Calculated properties

vanadium molybdenum platinum sulfide VMo2PtS8 (P2/m) by r²SCAN+rVV10 → E_f -0.73 eV/atom
IrCo6Ti5 intermetallic (Cmmm) by HSE06 (remark: doubtful: it includes the strain energy of another functional's geometry) → E_f -0.11 eV/atom
In5AlP3Sb3 (Amm2) by AM05 (remark: doubtful: it includes the strain energy of another functional's geometry) → E_f 0.05 eV/atom
WMnFeGa intermetallic (P4222) by r²SCAN → E_f 0.15 eV/atom
Mo3Al4 intermetallic (I4/mmm) by PET-OMat-S (machine-learned potential) → E_f -0.18 eV/atom
C2H12Ga2N2 (P21/c) by r²SCAN+D4+SOC → E_f -0.11 eV/atom
lanthanum nickel zinc oxide La2NiZnO6 (R-3) by PBEsol → E_f -2.38 eV/atom
lanthanum antimonide (P63/mmc) by RPA@r²SCAN (remark: doubtful: it includes the strain energy of another functional's geometry) → E_f -1.23 eV/atom [experiment: LaSb (Fm-3m): formation enthalpy = -261.1 kJ/mol, or -1.353 eV/atom (300 K, direct-reaction isoperibol calorimetry)]
copper indium scandium oxide CuIn4ScO8 (F-43m) by BEEF-vdW (remark: doubtful: it includes the strain energy of another functional's geometry) → E_f -1.72 eV/atom
Ca3AsClBr2 (P4/mmm) by PBEsol → E_f -1.94 eV/atom
tin selenide (R-3m) by RPA@r²SCAN → E_f -0.40 eV/atom [experiment: SnSe (Pnma): formation enthalpy = -83.27 kJ/mol, or -0.4315 eV/atom (298 K, Knudsen effusion mass spectrometry)]
TaTi3SiC2 (Cmcm) by r²SCAN → E_f -0.89 eV/atom
barium tin titanium oxide Ba2SnTiO6 (Fm-3m) by MACE-MPA-0 (machine-learned potential) → E_f -2.78 eV/atom
hafnium disulfide (Pca21) by MACE-MPA-0+D3(BJ) (machine-learned potential) → E_f -1.58 eV/atom
Mn7Ru (I4/mmm) by r²SCAN (remark: not the ground state; doubtful) → E_f 0.50 eV/atom
lutetium tin selenide Lu2SnSe (R-3m) by AM05 → E_f -1.07 eV/atom
Sr4Al5Zn intermetallic (Amm2) by rMS-RPBEl (remark: doubtful: it includes the strain energy of another functional's geometry) → E_f -0.17 eV/atom
PtTe2 (P63/mmc) by r²SCAN+D3(BJ) → E_f -0.14 eV/atom [experiment: PtTe2 (P-3m1): formation enthalpy = -14 kcal/mol (298 K)]
Al4As3Sb (I-42m) by HSE06 → E_f -0.53 eV/atom
K2SiBr6 (I4/m) by LAK → E_f -1.43 eV/atom
Mo3SiC (Cmcm) by optB88-vdW (remark: doubtful: it includes the strain energy of another functional's geometry) → E_f -0.17 eV/atom
Rh8Al5Ga3 (R3) by r²SCAN → E_f -0.86 eV/atom
Ir2Ni2Ge3Si (Pm) by LDA (remark: doubtful: it includes the strain energy of another functional's geometry) → E_f -0.43 eV/atom
Sr2PtLi intermetallic (R3m) by r²SCAN → E_f -0.53 eV/atom
Na2CaSiSe4 (I-42m) by r²SCAN → E_f -1.27 eV/atom
IrCo4Ni intermetallic (P3m1) by MACE-MPA-0 (machine-learned potential) → E_f 0.06 eV/atom
niobium tungsten rhenium sulfide Nb2WReS8 (Amm2) by rVV10 → E_f -0.97 eV/atom
Ba2Au2Sn intermetallic (C2/c) by r²SCAN+rVV10 (remark: doubtful: it includes the strain energy of another functional's geometry) → E_f -0.79 eV/atom
palladium aluminum antimonide Pd6AlSb (Amm2) by N12 (remark: doubtful: it includes the strain energy of another functional's geometry) → E_f -0.58 eV/atom
Ga2AlB2As5 (Cm), Cm-ordered, unlike-pair fraction 50% by r²SCAN → E_f -0.20 eV/atom
CuBiOTe (P4/nmm) by MACE-MPA-0 (machine-learned potential) → E_f -0.65 eV/atom
W3ZrS7Te (P3m1) by r²SCAN+D3(BJ) → E_f -0.95 eV/atom